Computed values

## SnInMg$_4$ [P4/mmm, no. 123]
LDA results
density of states within about 0.2 eV of the Fermi level: 0.311 states/eV per atom

## L12 Mn$_3$Ge [Pm$\bar{3}$m, no. 221], +2% biaxial strain in the (001) plane
HSEsol results
density of states within about 0.2 eV of the Fermi level: 0.602 states/eV per atom
spin polarisation near the Fermi level: -57.75 %
largest spin moment on one atom: 4.293 μB
expt.: unstrained Mn3Ge (Pm-3m): ordered moment 0.87 μB (powder, for Mn, saturation magnetisation per Mn)

## NiNb$_2$ [I4/mcm, no. 140], +1.6% biaxial strain in the (100) plane
vdW-DF3-opt2 results
density of states within about 0.2 eV of the Fermi level: 1.226 states/eV per atom

## B20 NiSi, -1.2% uniaxial strain along [001]
r²SCAN results
density of states within about 0.2 eV of the Fermi level: 0.303 states/eV per atom
energy relative to the unstrained cell: 0.492 meV/atom
uniaxial stress, positive in tension: -0.932 GPa

## LuAu4 [I4/mmm]
optB86b-vdW results
density of states within about 0.2 eV of the Fermi level: 0.389 states/eV per atom

## InAg$_3$Sr$_2$ [Cm, no. 8]
HSE06 results
density of states within about 0.2 eV of the Fermi level: 0.489 states/eV per atom

## W2IrPt [Pmmm]
OFR2 results
density of states within about 0.2 eV of the Fermi level: 0.561 states/eV per atom
mean Fermi velocity: 4.800 10⁵ m/s
energy relative to the Pmm2 structure: 40.56 meV/atom

## SnZnMg [P6$_3$mc, no. 186]
HSE06 results
density of states within about 0.2 eV of the Fermi level: 0.232 states/eV per atom

## V3Cu [Cmmm]
LDA results
density of states within about 0.2 eV of the Fermi level: 0.874 states/eV per atom
mean Fermi velocity: 3.404 10⁵ m/s
shear modulus (Hill average): 59.95 GPa
Young's modulus (Hill average): 163.8 GPa
Poisson's ratio (Hill average): 0.366
longitudinal speed of sound in a polycrystal: 6.198 km/s

## Pd$_4$Se [P$\bar{4}$2$_1$c, no. 114]
HSE06 results
density of states within about 0.2 eV of the Fermi level: 0.342 states/eV per atom

## Co$_2$Mn [Fd$\bar{3}$m, no. 227]
r²SCAN+rVV10 results
density of states within about 0.2 eV of the Fermi level: 0.817 states/eV per atom
spin polarisation near the Fermi level: -64.93 %
largest spin moment on one atom: 3.797 μB

## TiZr$_2$HfN$_4$ [Cmmm, no. 65]
PBEsol results
density of states within about 0.2 eV of the Fermi level: 0.384 states/eV per atom
shear modulus (Hill average): 166.9 GPa
Young's modulus (Hill average): 415.5 GPa
Poisson's ratio (Hill average): 0.245
longitudinal speed of sound in a polycrystal: 7.553 km/s
transverse speed of sound in a polycrystal: 4.392 km/s

## VRuPtAu [Pmmm], +3% biaxial strain in the (100) plane, other dimensions held
SOGGA results
density of states within about 0.2 eV of the Fermi level: 1.010 states/eV per atom
mean Fermi velocity: 2.642 10⁵ m/s
spin polarisation near the Fermi level: 51.23 %
largest spin moment on one atom: 0.914 μB
energy relative to the unstrained cell: 41.48 meV/atom
mean in-plane stress, positive in tension: 14.56 GPa

## cubic SnNb$_3$, +1.6% uniaxial strain along [001]
r²SCAN-L results
density of states within about 0.2 eV of the Fermi level: 1.299 states/eV per atom

## Co$_4$Mo [I4/m, no. 87]
optPBE-vdW results
density of states within about 0.2 eV of the Fermi level: 1.365 states/eV per atom
spin polarisation near the Fermi level: -26.43 %
largest spin moment on one atom: 0.987 μB

## Ni$_2$Sr$_2$Si$_5$Ge [Amm2, no. 38], at 4 GPa
r²SCAN results
density of states within about 0.2 eV of the Fermi level: 0.282 states/eV per atom